AM05 run on AgCu [P4/mmm] finished: elastic constant C13 = 119.7 GPa, elastic constant C33 = 152.9 GPa, elastic constant C44 = 69.34 GPa, Poisson's ratio (Hill average) = 0.352, longitudinal speed of sound in a polycrystal = 4.368 km/s, transverse speed of sound in a polycrystal = 2.085 km/s
PET-MAD-S 1.6 (machine-learned potential) run on Mg2PtZn [P4/mmm] (remark: without LO-TO splitting) finished: highest zone-center phonon = 330 cm-1
PBEsol run on Ta2Ni4Al3Ga3 [I4/mmm] finished: density of states within about 0.4 eV of the Fermi level = 0.431 states/eV per atom, shear modulus (Hill average) = 68.49 GPa, Young's modulus (Hill average) = 181.7 GPa, elastic constant C11 = 261.6 GPa, elastic constant C12 = 117.0 GPa, elastic constant C13 = 157.5 GPa
PET-OMAD-S (machine-learned potential) run on PbBr2 [Fm-3m] finished: volume = 32.1 Å³/atom [expt.: PbBr2 (Pnma): volume = 30.34 Å³/atom (diffraction)]
B3PW91 run on CdTlN3O6 [R3] finished: calculated band gap = 4.12 eV
PBEsol run on ordered Sc0.8In0.2N [Immm] (remark: doubtful) finished: mean electronic relative permittivity = 10.30, mean lattice thermal conductivity at 300 K = 14.71 W/(m K), mean lattice thermal conductivity at 300 K with a single isotope of each element = 14.72 W/(m K), long-wavelength refractive index (mean over directions) = 3.209
HISS run on ordered Ga0.5Al0.5N [Cm] finished: calculated smallest direct gap = 5.356 eV
SevenNet-0 (machine-learned potential) run on Li3AgGe2O6 [P21] finished: elastic Debye temperature = 354.8 K
PBEsol run on fergusonite LuNbO4 [C2/c] finished: volume = 11.7 Å³/atom
PET-MAD-S 1.6 (machine-learned potential) run on In2GaAlSb3As [P1], +1% equibiaxial strain in (001) finished: volume = 30.5 Å³/atom
TPSS run on FeCuN [P4/nmm], under 8 GPa pressure finished: magnetic moment = 0.83 μB/atom
SCAN+rVV10 run on Nb2Ti3Ir [R-3m] finished: density of states within about 0.2 eV of the Fermi level = 0.901 states/eV per atom
GW (G0W0@r2SCAN) run on α-quartz GeO2 [P3121], +4.5% shear strain between [1-100] and [11-20] finished: calculated band gap = 6.47 eV [expt.: unstrained GeO2 (hexagonal, quartz type, P3121): band gap = 6.6 eV]
PBEsol run on Mo4Pt [R-3m] finished: bulk modulus = 275 GPa
PBEsol run on ZrTi3Si4 [Cm], +1% uniaxial strain along [100] finished: lowest optical phonon at the zone centre (negative if imaginary) = 159.2 cm⁻¹
PBEsol run on Al3ZnIn2 [P4/mmm] (remark: doubtful) finished: density of states within about 0.2 eV of the Fermi level = 0.420 states/eV per atom
r2SCAN0 run on CdHgZn2Se4 [I-4] finished: calculated smallest direct gap = 2.239 eV
PET-OMAD-S (machine-learned potential) run on BaSrAsBr [R3m] finished: elastic constant C44 = 8.22 GPa, Poisson's ratio (Hill average) = 0.296, longitudinal speed of sound in a polycrystal = 2.987 km/s, transverse speed of sound in a polycrystal = 1.608 km/s, elastic Debye temperature = 163.5 K
PBEsol run on Ti3Au2 [I4/mmm] finished: lowest optical phonon at the zone centre (negative if imaginary) = 95.90 cm⁻¹
rVV10 run on HfTiSe2Te2 [P3m1] finished: density of states within about 0.2 eV of the Fermi level = 0.368 states/eV per atom, shear modulus (Hill average) = 19.81 GPa, Young's modulus (Hill average) = 49.31 GPa, elastic constant C11 = 84.86 GPa, elastic constant C12 = 20.25 GPa, elastic constant C13 = 13.41 GPa
r2SCAN run on gamma-TaNO, under biaxial strain of +2.4% in the (100) plane, other dimensions fixed finished: lowest optical phonon at the zone centre (negative if imaginary) = 56.25 cm⁻¹, mean electronic relative permittivity = 6.758, long-wavelength refractive index (mean over directions) = 2.600
LAK run on TiAs [P-6m2] finished: volume = 18.1 Å³/atom
HSE06 run on CsRb2Ir3S6 [Cm], +2% equibiaxial strain in (001) finished: calculated smallest direct gap = 2.479 eV, energy relative to the unstrained cell = 10.25 meV/atom, mean in-plane stress, positive in tension = 3.734 GPa
PET-OMAD-S (machine-learned potential) run on Ti2Ru3PtAl2 [P4/mmm] finished: volume = 13.8 Å³/atom
PBEsol run on Cs2MoCl4Br2 [I4/mmm] finished: bulk modulus = 12 GPa
r2SCAN run on Ni5Al3 [Im-3m] finished: formation energy = -0.52 eV/atom
HSE06 run on BaScTe2F [P4/mmm] finished: calculated band gap = 0.90 eV
SevenNet-0 (machine-learned potential) run on Cd2Au3Si [R-3m] (remark: doubtful: it relaxed to a cell whose proportions differ from the given one's by over 8%; without LO-TO splitting) finished: highest zone-center phonon = 294 cm-1
PET-MAD-S 1.6 (machine-learned potential) run on RbCl2F [P4/mmm] finished: shear modulus (Hill average) = 6.29 GPa, Young's modulus (Hill average) = 17.22 GPa, elastic constant C11 = 31.72 GPa, elastic constant C12 = 14.57 GPa, elastic constant C13 = 6.75 GPa, elastic constant C33 = 90.99 GPa
r2SCAN run on HfZrTi2Ta4Ge4 [Amm2] finished: mean distance from Zr to its 5 nearest neighbours = 2.753 Å
HSE06+D3(BJ) run on BiSbAlS4I [Cm] finished: calculated smallest direct gap = 2.076 eV, hole mass (harmonic mean over directions) = 0.558 m_e, shear modulus (Hill average) = 25.87 GPa, Young's modulus (Hill average) = 63.41 GPa, Poisson's ratio (Hill average) = 0.226
HSE06 run on Mg3Zn3S2Se4 [Cm], uniaxially strained by +1% along [010] finished: lattice constant a = 14.94 Å, lattice constant b = 4.101 Å, lattice constant c = 9.601 Å, density = 3.798 g/cm³, mean distance to the nearest neighbour = 2.433 Å, shortest distance from Se to its first shell of neighbours = 2.454 Å